First-principles data

Measurements on In2O3 (cubic, Ia-3) find a band gap of 2.8 eV. When In2O3 [Pbcn] is calculated with PBE+D3(BJ), the calculated band gap is 0.76 eV.

In the lab, CdF2 (Fm-3m) shows a = 5.39 Å (cF12) and a density of 6.33 g/cm³ (298 K). We ran PBE on fluorite CdF2 [Fm-3m] and found that its lattice constant a is 5.481 Å, its density is 6.066 g/cm³, its mean distance to the nearest neighbour is 2.374 Å and its shortest distance between two atoms is 2.374 Å.

When Sr2HfSnO6 (100) [I4/m] (8.5 Å film) is calculated with MACE-MPA-0 (machine-learned potential), the surface energy is 1.19 J/m².

Measurements on MnRh2O4 (Fd-3m) find a = 8.613 Å (powder, diffraction). We ran r²SCAN on MnRh2O4 [Fd-3m] and found that its lattice constant a is 8.617 Å.

When CoPtGe2 (100) [Pmn2_1] (7.2 Å film) is calculated with PBE, the work function is 4.61 eV.

When the (001) surface of Co2Ni3 [Immm] (12.2 Å film) is calculated with PBEsol, the surface energy is 2.97 J/m².

When CdMg2HgSTe3 [Pmm2] is calculated with MACE-MPA-0 (machine-learned potential), the volume is 33.1 Å³ per atom.

When Ta2AsP (11-20) [P-6m2] (10.0 Å film) is calculated with revPBE (remark: doubtful: it includes the strain energy of another functional's geometry), the surface energy is 2.24 J/m².